Calculated properties

[r²SCAN+rVV10 shifted to the HSE06 gap] Br8 Ca2 Na1 Sb1 (space group P2/m, #10): optical absorption edge at 1 μm⁻¹ (direct transitions only) = 3.16 eV, calculated excess of the optical onset over the energy gap = 0.01 eV, optical absorption edge at 10 μm⁻¹ (direct transitions only) = 3.50 eV, direct absorption coefficient at 589 nm = 0.00 per μm, η_max of an ideal 0.5 μm thick solar cell (direct transitions only) = 3.0 %
[r2SCAN meta-GGA] Ge: ratio of bulk to shear moduli (K/G) = 1.29, longitudinal speed of sound = 5.24 km/s, shear sound velocity = 3.23 km/s, mean acoustic wave velocity = 3.57 km/s, θD = 374 K, minimum lattice thermal conductivity = 0.81 W/m·K [observed: longitudinal speed of sound = 5.295 km/s (cubic, 0 K), transverse speed of sound = 3.207 km/s (cubic, 0 K), Debye temperature = 370 K (diamond structure, approximate value)]
[r2SCAN meta-GGA] La3 Mg4 Ni4 (space group Immm, #71): abs. cross section per particle volume (small sphere in water, 400–700 nm) = 18 μm²/μm³, abs. cross section per particle volume (small sphere in water, 700–1350 nm) = 4.9 μm²/μm³
[r²SCAN+rVV10] 3R-TaSe2: ratio of bulk to shear moduli (K/G) = 1.59, longitudinal speed of sound = 3.22 km/s, shear sound velocity = 1.88 km/s, mean acoustic wave velocity = 2.09 km/s, θD = 221 K, minimum lattice thermal conductivity = 0.49 W/m·K [observed: TaSe2 (1T, commensurate CDW (star-of-David), triclinic AC stacking, P-1): Debye temperature = 206 K (single crystal, calorimetric, specific heat)]